Compound & Space group & Case & Method & Remark & Result & experimental value \\
\hline
GaP(110) surface & - & 7.7 Å thick film & MS2 & - & VBM depth below vacuum 5.63 eV & ionisation energy 6.01 eV ((110) face) \\
Mo2SSe3 & Pmn21 & sheet, 2 layers & HSEsol & - & calculated smallest direct gap 1.689 eV & - \\
HfZrCN & R3m & neutral Hf-on-Zr antisite, 28-atom cell & GGA-PBE & - & average outward movement of the atoms coordinating the defect site -0.022 Å; largest atomic shift in the host crystal 0.028 Å & - \\
zinc-blende SiGe & F-43m & - & GGA-PBE & - & atomic volume 21.9 Å^3/atom & - \\
L12 Ni$_3$Fe(111) surface & Pm$\bar{3}$m, #221 & 4.0 Å thick film & r²SCAN & - & WF 5.03 eV & - \\
In$_2$NP(11$\bar{2}$0) surface & P3m1, #156 & 5.8 Å thick film & HSE & - & calculated smallest direct gap 1.469 eV & - \\
HfMgN$_2$(110) surface & I$\bar{4}$2d, #122 & 8.6 Å thick film & HSE06@PBE & - & calculated band gap E$_g$ 2.37 eV & - \\
TiTa$_3$(010) surface & Cmmm, #65 & 9.3 Å thick film & GGA-PBE & - & N(E) within ~0.2 eV of E$_F$ 1.772 states/eV per atom & - \\
CsCl-type LiHg & Pm-3m & (110) surface, 4.6 Å film & LDA & - & WF 3.66 eV & - \\
Al$_8$Se$_5$S$_3$ & P3m1, #156 & neutral aluminum vacancy ($\mathrm{V_{Al}}$) (site 5 of 8), calculated in a cell of 48 atoms & PBE+D3(BJ) & doubtful: the moment doesn't fit the electron count, so bands are partly filled on this k-mesh & net μ$_{spin}$ per cell 0.625 μ_B; largest on-site spin moment 0.029 μ_B & - \\
In$_3$Se$_2$S & Cm, #8 & 2D slab, 2-layer & HSE06@PBE & - & calculated smallest direct gap 1.874 eV & - \\
wurtzite CdTe(11$\bar{2}$0) surface & - & 7.0 Å thick film & GGA-PBEsol & - & VBM depth below vacuum 5.54 eV & CdTe (F-43m): ionisation energy 5.72 eV \\
HfSe$_2$(001) surface & P2$_1$/c, #14 & 9.7 Å thick film & r²SCAN & doubtful: it includes the strain energy of another functional's geometry & γ$_{surf}$ 0.72 J/m^2 & - \\
Ru$_2$TaTi & Fm$\bar{3}$m, #225 & - & GGA-PBEsol & - & average Fermi velocity 3.392 10⁵ m/s & - \\
rock-salt AgCl & - & silver-site cadmium ($\mathrm{Cd_{Ag}}$), 1 of 16 replaced & GGA-PBEsol & - & unit-cell parameter a 5.469 Å; mean dopant-site bond length (CN = 6) 2.697 Å; relative change in mean atomic volume 1.389 % & - \\
Ga$_3$InSe$_4$ & P3m1, #156 & neutral gallium-on-selenium antisite ($\mathrm{Ga_{Se}}$) (site 3 of 4), 32-atom cell, μ$_i$ = μ$_i$(pure element) & PBE+D3(BJ) & - & formation energy 2.79 eV & - \\
BeGeAs$_2$ & I$\bar{4}$2d, #122 & - & GGA-PBEsol & - & atomic volume 19.6 Å^3/atom & - \\
Al6P2AsSb3 & Pmm2 & Cd substituting for Al (site 5 of 6), 1 in 24 & r²SCAN & doubtful & substitution energy 0.94 eV & - \\
In$_4$K(100) surface & I4/mmm, #139 & 7.4 Å thick film & GGA-PBE & - & WF 3.52 eV & - \\
Mg2FeNiF8 & Immm & - & GGA-PBEsol & - & largest on-site spin moment 3.739 μ_B; ΔH$_{mix}$ relative to MgNiF$_4$ (Cmmm) and MgFeF$_4$ (Cmmm) -3.470 meV per atom & - \\
delafossite AgInO2 & R-3m & (11-20) surface, 8.2 Å film & MACE-MPA-0 (machine-learned potential) & - & γ$_{surf}$ 0.82 J/m^2 & - \\
Ga2AlPAs2 & I-4m2 & (100) surface, 4.0 Å film & GGA-PBEsol & - & γ$_{surf}$ 0.64 J/m^2 & - \\
wurtzite AlP & P63mc & (10-10) surface, 16.7 Å film & LAK & - & VBM depth below vacuum 6.11 eV & - \\
PbI2 & P63mc & sheet, 1 layer & PBEsol+D3(BJ) & - & calculated band gap E$_g$ 2.48 eV & bulk PbI2 (4-layer polytype, P63mc): band gap 2.56 eV (4.2 K) \\
Sn$_2$TiZrBa$_4$O$_{12}$ & I4/mmm, #139 & - & rigid-ion Morse (force field) & - & incompressibility 161 GPa & - \\
ZrHfO4 & Pmmn & (010) surface, 5.3 Å film & GGA-PBE & - & VBM depth below vacuum 4.78 eV & - \\
SnPtS4 & P2/m & sheet, 1 layer & LDA & doubtful: it includes the strain energy of another functional's geometry & ΔH$_f$ -0.50 eV atom⁻¹ & - \\
TiZrHf$_2$O$_8$ & P$\bar{4}$2m, #111 & - & AM05 & doubtful: it includes the strain energy of another functional's geometry & ΔH$_{mix}$ relative to HfZrO$_4$ (Pban) and HfTiO$_4$ (Pban) -8.455 meV per atom & - \\
C & I4$_1$/amd, #141 & neutral oxygen interstitial defect ($\mathrm{O_{i}}$), 32-atom supercell at -1% equibiaxial strain parallel to (001), pure elements as reservoirs & LDA & doubtful: it includes the strain energy of another functional's geometry & formation energy 7.27 eV & - \\
Nb$_5$S$_8$ & C2/m, #12 & 2D slab, 1 layer thick & PBE+D3(BJ) & - & WF 5.95 eV & - \\
Cd$_{10}$SSe$_9$ & P1, #1 & selenium-site arsenic ($\mathrm{As_{Se}}$) (site 8 of 9), 1 of 18 replaced & LDA & doubtful: the moment doesn't fit the electron count, so bands are partly filled on this k-mesh & net μ$_{spin}$ per cell 0.555 μ_B; largest on-site spin moment 0.253 μ_B & - \\
YB$_3$C$_3$ & R3m, #160 & - & optB88-vdW & - & calculated band gap E$_g$ 0.90 eV & - \\